Calculated properties

We ran WC on Sc2CrPd9 [P4/mmm, No. 123] and found that its mean density of states in a window of roughly ±0.4 eV centred on E_F is 0.836 states/eV per atom, its spin polarisation near the Fermi level is 26.22 % and its highest spin magnetic moment among all atomic sites is 2.734 μB.
When CsLaS2 [R-3m, No. 166] is calculated with r²SCAN, the V/N is 32.9 Å³/atom.
We ran HSE on Ag2In4BiSbSe4 [C222, No. 21] and found that its heat of formation is -0.36 eV atom⁻¹.
When ordered Hf1.5Ti0.5CrSi2 [Amm2, No. 38] (uniaxially strained by +1% along [100]) is calculated with PET-MAD-S 1.6 (machine-learned potential), the V/N is 15.6 Å³/atom.
We ran GW (G₀W₀@HSE06) on La4Cu4O4SSe3 [P4mm, No. 99] (uniaxial strain ∥ [110]: +1.6%, transverse dimensions constant) and found that its computed E_g is 2.74 eV.
We ran HSE on AgZnNbO4 [I-4] and found that its V/N is 16.9 Å³/atom.
When Nb3MoRu2 [P4/mmm, No. 123] (+1% equibiaxial strain in (001)) is calculated with revTPSS, the computed E_g is 0.00 eV.
We ran r²SCAN on Ba2AgB2S6 [C2/m, No. 12] and found that its average first-shell bond length around the S site is 1.816 Å.
We ran SevenNet-l3i5 (machine-learned potential) on LaYAg3Zn [Cm] (-1% biaxial strain in the (100) plane) and found that its V/N is 23.0 Å³/atom.
When C7H3ClN2O2 [P-1, No. 2] (at 3 gigapascals) is calculated with HSE06+D3(BJ) (remark: doubtful), the conduction-band effective mass is 5.63 m0.
We ran MACE-MPA-0 (machine-learned potential) on Mg2Zn5O7 [Imm2, No. 44] (Imm2-ordered, unlike-pair fraction 29%) and found that its min. optical phonon freq. at Γ (imag. as negative) is 59.04 1/cm.
We ran HSE06+BSE on YLuLa2O6 [P-3m1, No. 164] and found that its spectral reflectance at 589 nm is 11.90 % and its optical constant n at 589 nm is 2.054.
When Ba2Cu2BiAs [P-6m2] (at 1.5 GPa) is calculated with MGGAC, the mean density of states in a window of roughly ±0.4 eV centred on E_F is 0.173 states/eV per atom.
When SmO2 [C2/m, No. 12] is calculated with mTASK, the net magnetic moment μ is 1.67 Bohr magnetons per atom.
We ran r²SCAN on MgZn2 [C2/c, No. 15] (+1% equibiaxial strain in (001)) and found that its V/N is 16.5 Å³/atom. Measurements on unstrained MgZn2 (P63/mmc) find a volume of 16.23 Å³/atom (diffraction).
When Zr2Ir2Zn [P4/mbm] is calculated with GGA-PBEsol, the mean density of states in a window of roughly ±0.2 eV centred on E_F is 0.836 states/eV per atom.